1. rocksalt lead(II) selenide, at 6 GPa: B3PW91 calculated smallest direct gap 0.329 eV; vs measured: PbSe (rocksalt, Fm-3m) at ambient pressure: smallest direct gap 0.29 eV (300 K)
2. GaAlN2 [P4/mmm]: PBE0@PBE calculated smallest direct gap 4.158 eV
3. spinel zinc gallium oxide: HSE06@PBE calculated smallest direct gap 4.450 eV
4. alpha-aluminium hydride, at 20 GPa: PBE0 calculated smallest direct gap 5.855 eV; vs measured: AlH3 (R-3c) at ambient pressure: optical gap 3.72 eV (powder, UV-vis diffuse reflectance absorption edge)
5. ordered Si$_{0.5}$Ge$_{0.25}$Sn$_{0.25}$ [No. 115], (001) plane strained biaxially by -0.5%: revPBE calculated smallest direct gap 0.315 eV
6. B1 barium monotelluride, at 3 GPa: GW (G₀W₀@PBE) calculated smallest direct gap 2.582 eV
7. rocksalt calcium monoselenide, (001) plane strained biaxially by +1.2%: DFT-PBEsol calculated smallest direct gap 2.843 eV; vs measured: unstrained CaSe (NaCl structure, Fm-3m): smallest direct gap 4.9 eV (2 K, at X)
8. zincblende gallium(III) phosphide [No. 216], (111) plane strained biaxially by -2%: GW (G₀W₀@PBEsol) calculated smallest direct gap 2.864 eV; vs measured: unstrained GaP (F-43m): smallest direct gap 2.77 eV (298 K, spectroscopic ellipsometry)